First-principles data

Experiment gives BaTiO3 (P4mm) a smallest direct gap of 3.13 eV (tetragonal, single crystal, 298 K, from k^2 extrapolation, optical absorption edge). tetragonal perovskite barium metatitanate was studied in r2SCAN, where its computed direct gap E_g,dir equals 2.870 eV.

As measured, CsBr (Pm-3m) at ambient pressure has a band gap of 7.3 eV. Within GW (G₀W₀@LDA), B2 caesium bromide (at 3 gigapascals) is found to have a computed VBM–CBM gap of 6.87 eV.

Within PBE+D3(BJ), MoSnS₂Se₂ [#156] is found to have an electronic DOS in a window of about ±0.2 eV centered on the Fermi energy of 0.250 states/eV per atom.

When Mn2P (P-62m) is measured, the band gap is 0 eV (a metal, no gap). Within AM05, Mn2P [P-62m] (no spin) is found to have a computed VBM–CBM gap of 0.00 eV.

Measurements on Fe2LuO4 (R-3m) find a band gap of 0.5 eV (optical spectroscopy). Fe₂LuO₄ [#12] was studied in PBE (remark: doubtful: the gap is so narrow that the bands may be crossed or inverted), where its computed VBM–CBM gap equals 0.04 eV.

Within PBEsol, GaIn₂P₃ [#44] ([001] axis strained uniaxially by -0.8%) is found to have a frequency of the lowest Γ-point optical mode (negative values denote imaginary frequencies) of 67.31 cm-1.

Within LDA, a free-standing 2D crystal of ZrHfS₄ (biaxially strained in plane by +2%) is found to have a conduction band minimum below the vacuum level of 5.42 eV.

Within PBEsol, Fe₂SSe [#129] (remark: doubtful) is found to have an electronic DOS in a window of about ±0.2 eV centered on the Fermi energy of 0.641 states/eV per atom.